Computed values

the (110) Cu$_4$OS surface [P$\bar{4}$3m, No. 215] (t$_{film}$ = 9.6 Å) was studied in PBE+U, where its surface energy σ equals 0.55 J m-2.
A nanosheet of ordered Sb$_2$Se$_{0.5}$Te$_{2.5}$ [P2/m, No. 10] (1-layer-thick film) was studied in HSEsol, where its theoretical electronic band gap equals 0.90 eV.
Within DFT (PBE), the (010) PdNi$_3$GeSi surface [P2$_1$/m, No. 11] (t$_{film}$ = 3.8 Å) is found to have a work function Φ of 4.73 eV.
Within DFT (PBEsol), the (110) ordered Ga$_{0.5}$Al$_{0.5}$As surface [Pmn2$_1$, No. 31] (t$_{film}$ = 10.8 Å) is found to have a surface energy σ of 1.06 J m-2.
Within r2SCAN+rVV10, substitutional Br on the Te site (BrTe) in SnSiTe [P4/nmm, No. 129] (1/8 substitution) (remark: doubtful) is found to have a substitutional energy of -1.11 eV.
Substitutional Ga on the Zn site (GaZn) (6-fold site) in AgZn$_2$ [P6$_3$/mmc, No. 194] (Ga doping level: 12.5%) was studied in PBEsol+SOC (remark: doubtful: the k-mesh, or the interpolation on it, may be too coarse), where its density of states N(E) averaged over approximately E$_F$ ± 0.4 eV equals 0.188 states/eV per atom.
Substitutional N on the S site (NS) (next to 3 Ta) in ordered Ta$_{0.5}$Nb$_{0.5}$S$_2$ [P$\bar{6}$m2, No. 187] (1/16 substitution) was studied in PBE+D3(BJ), where its a equals 3.283 Å, its lattice parameter c equals 11.62 Å, its ⟨d$_{NN}$⟩ (dopant site, 3-fold coordination) equals 2.030 Å and its per-atom volume change ΔV/V$_0$ equals -0.990 %.
Within LAK, the (110) zinc-blende gallium antimonide surface (t$_{film}$ = 4.3 Å) is found to have an E$_{vac}$ − E$_{CBM}$ of 3.76 eV. In the lab, it shows an electron affinity of 4.06 eV (single crystal, (110) face, photoelectric threshold minus gap).
Within hybrid DFT (HSE06), the (11$\bar{2}$0) hexagonal-diamond germanium surface (film thickness: 12.0 Å, termination: H) is found to have a theoretical electronic band gap of 1.49 eV.
Within DFT (LDA), ordered NiGe$_{0.25}$Si$_{0.75}$ [Pm, No. 6] (remark: doubtful: it includes the strain energy of another functional's geometry) is found to have an enthalpy of formation of -0.54 eV atom⁻¹.
CdZn$_4$S$_4$Te [R3m, No. 160] was studied in PBE+D3(BJ) (remark: doubtful: the gap is so narrow that the bands may be inverted), where its hole effective mass (harmonic mean over directions) equals 0.272 mₑ.
Within rSCAN, FePt$_2$Ni [P4/mmm, No. 123] is found to have a density of states N(E) averaged over approximately E$_F$ ± 0.4 eV of 0.906 states/eV per atom, a spin polarization ratio near the Fermi energy of -61.45 % and a largest atomic spin magnetic moment of 3.247 μ_B.
Within DFT (PBEsol), the (11$\bar{2}$0) NbVN$_2$ surface [P$\bar{6}$m2, No. 187] (t$_{film}$ = 5.7 Å) is found to have a mean nearest-neighbour (NN) spacing of 1.966 Å, an extent of the slab's atomic coordinates along the surface normal of 4.239 Å and a shortest interatomic distance d$_{min}$ of 1.877 Å.
In2Ga2P3As [Cm] was studied in DFT (r2SCAN), where its average distance between Ga and its 4 nearest neighbours equals 2.399 Å.
Within DFT (PBE), a neutral N vacancy (next to 1 B) in AlB2N3 [Cm] (30-atom cell) is found to have a maximum host-atom displacement of 0.231 Å.
A thin (100)-oriented layer of SnO$_2$ (tin dioxide) (ca. 11 Å thick) was studied in PBE+D3, where its IP equals 7.45 eV.
Within revPBE, the (001) surface of FeB-type MnB [Pnma] (8.2 Å film) is found to have a density of states N(E) averaged over approximately E$_F$ ± 0.2 eV of 0.634 states/eV per atom, a spin polarization ratio near the Fermi energy of 31.51 % and a largest atomic spin magnetic moment of 2.361 μ_B.
scheelite SrWO4 [I41/a] was studied in DFT (r2SCAN), where its a equals 5.432 Å and its lattice parameter c equals 11.93 Å. Measurements on SrWO4 (I41/a) find a = 5.414, c = 11.93 Å (powder, X-ray diffraction).
Within DFT (r2SCAN), gamma-silicon nitride [Fd$\bar{3}$m, No. 227] is found to have an enthalpy of formation of -1.16 eV atom⁻¹. Experimentally, it has a formation enthalpy of -776 kJ/mol (powder, oxide melt drop solution calorimetry).
the (110) Pd$_2$BC$_2$ surface [I4/mmm, No. 139] (t$_{film}$ = 4.1 Å) was studied in DFT (PBE), where its mean nearest-neighbour (NN) spacing equals 1.702 Å, its extent of the slab's atomic coordinates along the surface normal equals 2.015 Å and its shortest interatomic distance d$_{min}$ equals 1.476 Å.
Within MACE-MPA-0 (machine-learned potential), Ti2NCl [P-3m1] (remark: doubtful: it relaxed to a cell whose proportions differ from the given one's by over 8%) is found to have an isotropic shear modulus μ (Hill approximation) of 61.04 GPa, a Young's modulus (Voigt–Reuss–Hill average) of 154.0 GPa, a c$_{11}$ of 237.1 GPa, a c$_{12}$ of 53.07 GPa, a c$_{13}$ of 46.56 GPa and a c$_{33}$ of 205.8 GPa.
Substitutional In on the Li site (InLi) in LiFe$_2$ZnAs$_2$ [P4mm, No. 99] (1/4 substitution) was studied in DFT (r2SCAN) (remark: doubtful: it includes the strain energy of another functional's geometry), where its substitutional energy equals 1.71 eV.
the (010) BaNCSCl surface [P2$_1$/m, No. 11] (t$_{film}$ = 7.0 Å) was studied in DFT (r2SCAN), where its E$_{vac}$ − E$_{CBM}$ equals 1.33 eV.
Within PET-MAD-S 1.6 (machine-learned potential), neutral He in an interstitial position (He$_{i}$) in LuThAl$_6$ [P$\bar{6}$m2, No. 187] (24-atom supercell, referenced to the pure elements) is found to have an E$_{form}$ of 2.72 eV.
The (11-20) surface of PtCoOSe [R3m] (9.4 Å film) was studied in DFT (PBE), where its surface energy σ equals 0.44 J m-2.
Within DFT (PBEsol), a thin (110)-oriented layer of PdNi (~9 Å slab cut parallel to the {100} planes of the cubic parent structure) is found to have a work function Φ of 5.09 eV.
Within DFT (PBEsol), the (11$\bar{2}$0) Nb$_2$CN surface [P3m1, No. 156] (t$_{film}$ = 6.5 Å) is found to have a surface energy σ of 1.71 J m-2.
Within DFT (PBEsol), RuNiGe2 [P4/mmm] is found to have a bulk modulus B$_0$ of 193 GPa.
Within DFT (PBE), substitutional Mn on the Zn site (MnZn) in ZnGa$_2$O$_4$ (zinc gallate) [I4$_1$/amd, No. 141] (1/4 substitution) is found to have a total magnetic moment per cell of 5 μ_B and a largest atomic spin magnetic moment of 4.275 μ_B.
In$_2$GaAlAs$_3$N [Pm, No. 6] was studied in DFT (PBE), where its enthalpy of formation equals -0.24 eV atom⁻¹.
Within DFT (PBEsol), the (100) surface of CrMnB8 [C2/m] (8.1 Å film) is found to have a work function Φ of 5.61 eV.
A (001)-oriented surface of stishovite (silica) (t$_{film}$ = 8.0 Å) was studied in DFT (PBE), where its IP equals 6.71 eV. In experiments on SiO2 (amorphous), the ionisation energy is 9.4 eV.